First-principles data

| Formula | Space group | Functional | Result | experiment |
|---|---|---|---|---|
| AgHCO3 | P-1 | r2SCAN+D4 | minimum VB1–VB2 splitting over states near the VBM 0.53 eV; smallest principal effective mass of holes 1.06 m_e; largest principal effective mass of holes 38.7 m_e; VB1–VB2 splitting at the VBM 1.30 eV; avg. intralayer hole eff. mass 2.13 m_e | - |
| CdZrBr6 | P-31c | r2SCAN+D4 | minimum VB1–VB2 splitting over states near the VBM 0.00 eV; smallest principal effective mass of holes 4.30 m_e; largest principal effective mass of holes 6.04 m_e; VB1–VB2 splitting at the VBM 0.00 eV; avg. intralayer electron eff. mass 1.62 m_e | - |
| PtGeTe | P213 | r2SCAN+D4 | minimum VB1–VB2 splitting over states near the VBM 0.52 eV; smallest principal effective mass of holes 0.22 m_e; largest principal effective mass of holes 0.22 m_e; VB1–VB2 splitting at the VBM 0.77 eV; n-type N<sub>v</sub>*K* 4.7 | - |
| AlGeTe<sub>3</sub> | P-1 | r2SCAN+D4 | minimum VB1–VB2 splitting over states near the VBM 0.03 eV; smallest principal effective mass of holes 0.47 m_e; largest principal effective mass of holes 2.58 m_e; VB1–VB2 splitting at the VBM 0.61 eV | - |
| β-Cu<sub>2</sub>HgI<sub>4</sub> | - | r2SCAN+D4 | minimum VB1–VB2 splitting over states near the VBM 0.00 eV; smallest principal effective mass of holes 1.01 m_e; largest principal effective mass of holes 1.33 m_e; VB1–VB2 splitting at the VBM 0.00 eV; maximum electron or hole effective mass over all directions 1.33 m_e; larger of the electron and hole density-of-states effective masses 2.62 m_e | - |
| chalcostibite CuSbS<sub>2</sub> | Pnma | r2SCAN+D4 | minimum VB1–VB2 splitting over states near the VBM 0.00 eV; smallest principal effective mass of holes 2.01 m_e; largest principal effective mass of holes 3.41 m_e; VB1–VB2 splitting at the VBM 0.13 eV; avg. intralayer electron eff. mass 0.46 m_e | - |
| Lu2CCl2 | R-3m | r2SCAN+D4 | minimum VB1–VB2 splitting over states near the VBM 0.00 eV; smallest principal effective mass of holes 1.66 m_e; VB1–VB2 splitting at the VBM 0.00 eV; avg. intralayer electron eff. mass 0.34 m_e | - |
| α-BiI | - | r2SCAN+D4 | minimum VB1–VB2 splitting over states near the VBM 0.07 eV; smallest principal effective mass of holes 0.51 m_e; largest principal effective mass of holes 35.43 m_e; VB1–VB2 splitting at the VBM 0.10 eV; electron DOS effective mass m*<sub>DOS</sub> (limited) 0.36 m_e | - |
| SeS<sub>2</sub> | P-3m1 | r2SCAN+D4 | minimum VB1–VB2 splitting over states near the VBM 0.83 eV; smallest principal effective mass of holes 0.54 m_e; largest principal effective mass of holes 1.55 m_e; VB1–VB2 splitting at the VBM 0.95 eV; avg. intralayer hole eff. mass 0.54 m_e | - |
| CdI2-type GeI<sub>2</sub> | P-3m1 | r2SCAN+D4 | minimum VB1–VB2 splitting over states near the VBM 0.85 eV; smallest principal effective mass of holes 1.00 m_e; largest principal effective mass of holes 1.51 m_e; VB1–VB2 splitting at the VBM 0.99 eV; avg. intralayer electron eff. mass 0.25 m_e | - |
| Li3H(OH)2 | P21/m | r2SCAN+D4 | minimum VB1–VB2 splitting over states near the VBM 1.02 eV; smallest principal effective mass of holes 5.22 m_e; largest principal effective mass of holes 10.05 m_e; VB1–VB2 splitting at the VBM 1.13 eV; in-plane hole effective mass anisotropy (max/min) 1.3; m<sub>h</sub>* (lightest in-plane direction) 5.23 m_e | - |
| HfSeS<sub>2</sub> | Pm | r2SCAN+D4 | minimum VB1–VB2 splitting over states near the VBM 0.02 eV; smallest principal effective mass of holes 0.33 m_e; largest principal effective mass of holes 6.21 m_e; VB1–VB2 splitting at the VBM 0.13 eV; avg. intralayer electron eff. mass 0.26 m_e | - |
| BiBr3 | P21/c | r2SCAN+D4 | minimum VB1–VB2 splitting over states near the VBM 0.00 eV; smallest principal effective mass of holes 2.45 m_e; largest principal effective mass of holes 12.11 m_e; VB1–VB2 splitting at the VBM 0.10 eV; avg. intralayer hole eff. mass 3.39 m_e | - |
| γ-CuI | F-43m | r2SCAN+D4 | minimum VB1–VB2 splitting over states near the VBM 0.00 eV; smallest principal effective mass of holes 0.81 m_e; largest principal effective mass of holes 0.81 m_e; VB1–VB2 splitting at the VBM 0.00 eV; maximum electron or hole effective mass over all directions 0.81 m_e; larger of the electron and hole density-of-states effective masses 2.20 m_e | hole mass 1.4 m_e (γ) |
| TaNS | Pmmn | r2SCAN+D4 | minimum VB1–VB2 splitting over states near the VBM 0.44 eV; smallest principal effective mass of holes 0.15 m_e; largest principal effective mass of holes 2.38 m_e; VB1–VB2 splitting at the VBM 0.52 eV; avg. intralayer hole eff. mass 0.20 m_e | - |
| 2H-WSe<sub>2</sub> | - | r2SCAN+D4 | minimum VB1–VB2 splitting over states near the VBM 0.42 eV; smallest principal effective mass of holes 0.80 m_e; largest principal effective mass of holes 0.94 m_e; VB1–VB2 splitting at the VBM 1.01 eV; avg. intralayer hole eff. mass 0.80 m_e | WSe2 (monolayer, P63/mmc): hole mass 0.45 m_e (monolayer, temperature dependence of Shubnikov-de Haas oscillation amplitude) |
| CuZnSeBr | Pmmn | r2SCAN+D4 | minimum VB1–VB2 splitting over states near the VBM 0.63 eV; smallest principal effective mass of holes 0.33 m_e; VB1–VB2 splitting at the VBM 0.73 eV; avg. intralayer electron eff. mass 0.17 m_e | - |
| AuI | P42/ncm | r2SCAN+D4 | minimum VB1–VB2 splitting over states near the VBM 0.00 eV; smallest principal effective mass of holes 0.43 m_e; largest principal effective mass of holes 3.98 m_e; VB1–VB2 splitting at the VBM 0.00 eV; avg. intralayer electron eff. mass 0.57 m_e | - |
| Bi<sub>2</sub>CdS<sub>4</sub> | C2/m | r2SCAN+D4 | minimum VB1–VB2 splitting over states near the VBM 0.05 eV; smallest principal effective mass of holes 0.56 m_e; largest principal effective mass of holes 3.71 m_e; VB1–VB2 splitting at the VBM 0.25 eV; maximum electron or hole effective mass over all directions 3.71 m_e | - |
| Li3BiSeBr4 | R3m | r2SCAN+D4 | minimum VB1–VB2 splitting over states near the VBM 0.55 eV; smallest principal effective mass of holes 2.83 m_e; largest principal effective mass of holes 8.42 m_e; VB1–VB2 splitting at the VBM 0.89 eV; avg. intralayer hole eff. mass 2.83 m_e | - |
| Si<sub>2</sub>OI<sub>2</sub> | C2/m | r2SCAN+D4 | minimum VB1–VB2 splitting over states near the VBM 1.34 eV; smallest principal effective mass of holes 0.16 m_e; largest principal effective mass of holes 1.27 m_e; VB1–VB2 splitting at the VBM 1.62 eV; avg. intralayer hole eff. mass 0.28 m_e | - |
| CdIBr | Pmmn | r2SCAN+D4 | minimum VB1–VB2 splitting over states near the VBM 0.00 eV; smallest principal effective mass of holes 0.49 m_e; largest principal effective mass of holes 25.25 m_e; VB1–VB2 splitting at the VBM 0.34 eV; avg. intralayer electron eff. mass 0.29 m_e | - |
| Mn<sub>2</sub>Ga<sub>2</sub>O<sub>7</sub> | Fd-3m | r2SCAN+U | minimum VB1–VB2 splitting over states near the VBM 0.00 eV; smallest principal effective mass of holes 1.63 m_e; largest principal effective mass of holes 1.63 m_e; VB1–VB2 splitting at the VBM 0.00 eV; abs(E<sub>c</sub>↑ − E<sub>c</sub>↓) 1.06 eV; energy separation between the VBM and the opposite-spin valence band edge 0.01 eV | - |
| O3-KCrO<sub>2</sub> | - | r2SCAN+U+rVV10 | minimum VB1–VB2 splitting over states near the VBM 0.01 eV; smallest principal effective mass of holes 3.61 m_e; largest principal effective mass of holes 19.34 m_e; VB1–VB2 splitting at the VBM 0.15 eV | - |
| SrNiO<sub>2</sub> | Fd-3m | r2SCAN+U | minimum VB1–VB2 splitting over states near the VBM 0.03 eV; smallest principal effective mass of holes 1.82 m_e; largest principal effective mass of holes 1.82 m_e; VB1–VB2 splitting at the VBM 0.08 eV; abs(E<sub>c</sub>↑ − E<sub>c</sub>↓) 0.08 eV; energy separation between the VBM and the opposite-spin valence band edge 0.52 eV | - |
| ThTe<sub>2</sub>I<sub>2</sub> | C2/m | r2SCAN+D4 | minimum VB1–VB2 splitting over states near the VBM 0.25 eV; smallest principal effective mass of holes 0.81 m_e; largest principal effective mass of holes 43.95 m_e; VB1–VB2 splitting at the VBM 0.41 eV; avg. intralayer hole eff. mass 2.43 m_e; abs(E<sub>c</sub>↑ − E<sub>c</sub>↓) 0.00 eV | - |
| BiCdO<sub>2</sub>I | Cmcm | r2SCAN+D4 | minimum VB1–VB2 splitting over states near the VBM 0.00 eV; smallest principal effective mass of holes 0.50 m_e; largest principal effective mass of holes 39.87 m_e; VB1–VB2 splitting at the VBM 0.00 eV | - |
| NbTe<sub>4</sub>Br | C2/c | r2SCAN+D4 | minimum VB1–VB2 splitting over states near the VBM 0.25 eV; smallest principal effective mass of holes 0.45 m_e; largest principal effective mass of holes 1.18 m_e; VB1–VB2 splitting at the VBM 0.34 eV; in-plane m*<sub>e</sub>,max/m*<sub>e</sub>,min 6.4; electron effective mass along the lightest in-plane direction 0.31 m_e | - |